DFT results

With r2SCAN+rVV10, we obtain for Cs$_{2}$NiRhS$_{4}$ in P2/c, No. 13 (-3% strain applied along the [010] axis) a density of states N(E) averaged over approximately E$_{F}$ ± 0.4 eV of 0.298 states/eV per atom, an electron spin polarization in an energy window around E$_{F}$ of 93.08 % and a largest local magnetic moment (spin contribution) of 0.961 μ_B. Calculations on Ba$_{6}$MgAu in I4/mmm, No. 139 with PET-MAD-S 1.6 (machine-learned potential) yield an average volume per atom of 49.1 Å³ per atom. With PET-OMAD-S (machine-learned potential), we obtain for Pd$_{2}$GaPb$_{3}$ in Fmm2, No. 42 a frequency of the lowest Γ-point optical mode (negative values denote imaginary frequencies) of 29.56 cm-1. Calculations on SrRu$_{2}$Sn$_{2}$ in I4/mmm, No. 139 with PBEsol+SOC yield a density of states N(E) averaged over approximately E$_{F}$ ± 0.2 eV of 0.458 states/eV per atom. With GW (G0W0@HSE06), we obtain for Cs2ZrI3Cl3 in Fmm2 a calculated bandgap energy of 4.34 eV. With DFT (r2SCAN), we obtain for Mo$_{2}$CoGe in F-43m, No. 216 (in the Fe$_{2}$CoGe lattice) a magnetization M of 0.22 Bohr magnetons per atom. Calculations on CoNi in Pnma with DFT (r2SCAN) yield a formation energy per atom of -0.03 eV/atom. With r2SCAN+rVV10, we obtain for Ge$_{2}$O$_{3}$ in R-3, No. 148 (remark: doubtful: it includes the strain energy of another functional's geometry) a formation energy per atom of -1.64 eV/atom. Calculations on Na3TeF in Pm-3m (+1% biaxial strain in the (001) plane) with revTPSS yield an electron band mass of 0.24 m_e. Calculations on MoNi$_{4}$ in I4/m, No. 87 (+0.75% strain applied along the [110] axis) with PET-OMat-S (machine-learned potential) yield an average volume per atom of 11.6 Å³ per atom. Experimentally, unstrained MoNi4 (I4/m) has a volume of 11.66 Å³/atom (diffraction). With HSE06+D3, we obtain for POCl$_{3}$ in Pmn2$_{1}$, No. 31 a calculated bandgap energy of 6.44 eV. With r2SCAN+D3(BJ), we obtain for crystalline borazine (BNH$_{2}$) (under 0.5 GPa) an electron band mass of 1.61 m_e. Calculations on MnH12TeO9 in R3, rhombohedral (at 3 GPa) with hybrid DFT (HSE06) yield a magnetization M of 0.22 Bohr magnetons per atom. With DFT (r2SCAN), we obtain for CaV$_{2}$O$_{6}$ in C2/m, No. 12 (+1.2% isotropic strain within the (001) plane) a maximum first-shell V–neighbour separation r$_{max}$ of 1.970 Å and an ε$_{⊥}$ (normal to the (001) plane) of -0.960 %. With DFT (PBEsol), we obtain for CmCl$_{3}$ in P6$_{3}$/m, No. 176 (applied [11-20]–[1-100] shear of +2.4%) a magnetization M of 1.75 Bohr magnetons per atom. Calculations on HfTa$_{2}$W$_{8}$ in C2/m, No. 12 (-0.75% strain applied along the [001] axis) with hybrid DFT (HSE06) yield an average volume per atom of 16.5 Å³ per atom.